Computed values

Compound & Symmetry & Case & experiment & Method & Remark & Volume per atom [Å³/atom] \\
\hline
hexagonal ZnTe (zinc telluride) & No. 186 & at 2 GPa & ZnTe (F-43m) at ambient pressure: volume = 28.22 Å³/atom (diffraction) & HSE06 hybrid DFT & - & 27.9 \\
RuPt & Pmmn & - & - & r2SCAN+SOC & - & 14.4 \\
hexagonal AgZn5 & No. 189 & - & - & BEEF-vdW & - & 15.8 \\
orthorhombic La2GaSi & No. 26 & - & - & DFT (PBEsol) & - & 25.7 \\
orthorhombic Mg4MoTeO10 & No. 38 & - & - & DFT (PBEsol) & - & 12.1 \\
trigonal CdSbAs & No. 156 & - & - & r2SCAN+D4 & - & 24.5 \\
CuTe & R3m & - & CuTe (Pmmn): volume = 22.45 Å³/atom (diffraction) & DFT (PBEsol) & - & 20.6 \\
CaMgSe2 & Cmcm & - & - & r2SCAN meta-GGA & - & 25.5 \\
wurtzite ZnO & P63mc & -0.8% biaxial strain in the (11-20) plane & unstrained ZnO (P63mc): volume = 11.90 Å³/atom (293 K, diffraction) & Tersoff (force field) & - & 11.7 \\
hexagonal NaZnSb (sodium zinc antimonide) & No. 194 & - & NaZnSb (P4/nmm): volume = 24.61 Å³/atom (diffraction) & r2SCAN meta-GGA & - & 26.1 \\
trigonal Zr2RuVN4 & No. 156 & - & - & MS-B86bl & - & 10.8 \\
tetragonal SnGe2Si5 & No. 111 & - & - & r2SCAN meta-GGA & - & 22.4 \\
TaPt2 & Immm & at 3 GPa & TaPt2 (Cmcm) at ambient pressure: volume = 15.90 Å³/atom (diffraction) & EAM (force field) & doubtful: it relaxed to a cell whose proportions differ from the given one's by over 8% & 16.0 \\
L10 FePt & P4/mmm & - & volume = 13.80 Å³/atom (diffraction) & MS-PBEl & - & 13.7 \\
tetragonal AgCd2InS4 & No. 121 & at 1.5 GPa & - & DFT (PBEsol) & - & 23.7 \\
monoclinic ZrSnSSe3 & No. 8 & - & - & r2SCAN+D3(BJ) & - & 25.2 \\